Computed values

With AFQMC on the volume (with the RPA's size correction), we obtain for BaNbO6SrY (F-43m) a B_AFQMC of 145.7 GPa, a volume from auxiliary-field quantum Monte Carlo of 14.72 Å^3/atom and a relative AFQMC correction to the equilibrium volume of -0.8 %. When YPO4 (I41/amd) is measured, the bulk modulus is 149 GPa (zircon, 300 K, synchrotron powder XRD) and the volume is 11.87 Å³/atom (diffraction). With AFQMC on the volume (with the RPA's size correction), we obtain for zircon-type yttrium(III) phosphate a B_AFQMC of 146.1 GPa, a volume from auxiliary-field quantum Monte Carlo of 11.89 Å^3/atom and a relative AFQMC correction to the equilibrium volume of -0.7 %. With AFQMC on the volume (with the RPA's size correction), we obtain for O6Si2Sn (C2/c) a B_AFQMC of 109.5 GPa, a volume from auxiliary-field quantum Monte Carlo of 12.02 Å^3/atom and a relative AFQMC correction to the equilibrium volume of -0.9 %. Calculations on AsP2Sr3 (P-62m) with AFQMC on the volume (with the RPA's size correction) yield a B_AFQMC of 42.1 GPa, a volume from auxiliary-field quantum Monte Carlo of 29.10 Å^3/atom and a relative AFQMC correction to the equilibrium volume of 0.3 %. Calculations on MgGaAlS4 (magnesium gallium aluminum sulfide) (I-4) with AFQMC on the volume (with the RPA's size correction) yield a B_AFQMC of 44.6 GPa, a volume from auxiliary-field quantum Monte Carlo of 21.79 Å^3/atom and a relative AFQMC correction to the equilibrium volume of -1.6 %. Calculations on CaTi2SnO6 (calcium titanium tin oxide) (Amm2) with AFQMC on the volume (with the RPA's size correction) yield a B_AFQMC of 70.4 GPa, a volume from auxiliary-field quantum Monte Carlo of 12.74 Å^3/atom and a relative AFQMC correction to the equilibrium volume of -0.7 %. Calculations on ZnBe3Se4 (zinc beryllium selenide) (P-43m) with AFQMC on the volume (with the RPA's size correction) yield a B_AFQMC of 77.8 GPa, a volume from auxiliary-field quantum Monte Carlo of 18.39 Å^3/atom and a relative AFQMC correction to the equilibrium volume of -0.8 %. When BBe2FO3 (R-3c) is measured, the volume is 10.16 Å³/atom (153 K, diffraction). Calculations on BBe2FO3 (R-3c) with AFQMC on the volume (with the RPA's size correction) yield a B_AFQMC of 119.7 GPa, a volume from auxiliary-field quantum Monte Carlo of 10.23 Å^3/atom and a relative AFQMC correction to the equilibrium volume of 1.0 %. Calculations on Y2MgZrO6 (yttrium magnesium zirconium oxide) (P21/c) with AFQMC on the volume (with the RPA's size correction) yield a B_AFQMC of 152.8 GPa, a volume from auxiliary-field quantum Monte Carlo of 12.16 Å^3/atom and a relative AFQMC correction to the equilibrium volume of -0.3 %. With AFQMC on the volume (with the RPA's size correction), we obtain for Ga3SiCN3 (Pm) a B_AFQMC of 200 GPa, a volume from auxiliary-field quantum Monte Carlo of 11.09 Å^3/atom and a relative AFQMC correction to the equilibrium volume of 0.5 %. In experiments on PbZrO3 (Pbam), the bulk modulus is 102 GPa. In experiments on PbZrO3 (Pbam), the volume is 14.27 Å³/atom (100 K, diffraction). Calculations on cubic lead(II) zirconate with AFQMC on the volume (with the RPA's size correction and r²SCAN's curve) yield a B_AFQMC of 172.9 GPa and a volume from auxiliary-field quantum Monte Carlo of 14.20 Å^3/atom. Calculations on MgBeSi2P4 (I-4) with AFQMC on the volume (with the RPA's size correction) yield a B_AFQMC of 91.7 GPa, a volume from auxiliary-field quantum Monte Carlo of 18.62 Å^3/atom and a relative AFQMC correction to the equilibrium volume of -0.7 %. When Sc4C3 (I-43d) is measured, the bulk modulus is 157 GPa. With AFQMC on the volume (with the RPA's size correction), we obtain for Sc4C3 (scandium carbide) (I-43d) a B_AFQMC of 121.7 GPa, a volume from auxiliary-field quantum Monte Carlo of 13.31 Å^3/atom and a relative AFQMC correction to the equilibrium volume of -0.3 %. With AFQMC on the volume (with the RPA's size correction and r²SCAN's curve), we obtain for NaCaIrH6 (F-43m) a B_AFQMC of 41 GPa and a volume from auxiliary-field quantum Monte Carlo of 10.18 Å^3/atom. In the lab, Ca3BiN (Pm-3m) shows a volume of 23.36 Å³/atom (diffraction). Calculations on antiperovskite Ca3BiN (Pm-3m) with AFQMC on the volume (with the RPA's size correction) yield a B_AFQMC of 60.8 GPa, a volume from auxiliary-field quantum Monte Carlo of 23.31 Å^3/atom and a relative AFQMC correction to the equilibrium volume of 0.0 %. In the lab, O7Sr3Ti2 (I4/mmm) shows a volume of 12.92 Å³/atom (diffraction). With AFQMC on the volume (with the RPA's size correction), we obtain for Ruddlesden–Popper O7Sr3Ti2 (I4/mmm) a B_AFQMC of 144.4 GPa, a volume from auxiliary-field quantum Monte Carlo of 12.83 Å^3/atom and a relative AFQMC correction to the equilibrium volume of -0.6 %.